[r2SCAN] Ce5Mg41 (space group I4/m): volume = 24.6 Å³ per atom [experiment: volume = 24.77 Å³/atom (diffraction)]
[HSE06] monoclinic MgRh₂ (space group Cm): calculated band gap = 0.00 eV
[r2SCAN+rVV10] SnIrTe4 (space group C2/m): field gradient Vzz (Sn) = -6.92 ×10²¹ V/m², field gradient's asymmetry (Sn) = 0.88
[r2SCAN] trigonal LaScPt₂Si₂ (space group P-3m1): plasma frequency = 4.21 eV, rms Fermi velocity = 6.23 ×10⁵ m/s, resistivity times mean free path = 18.5 ×10⁻¹⁶ Ω m², lowest plasma frequency = 3.69 eV, highest plasma frequency = 4.45 eV, resistivity times mean free path along best axis = 18.1 ×10⁻¹⁶ Ω m²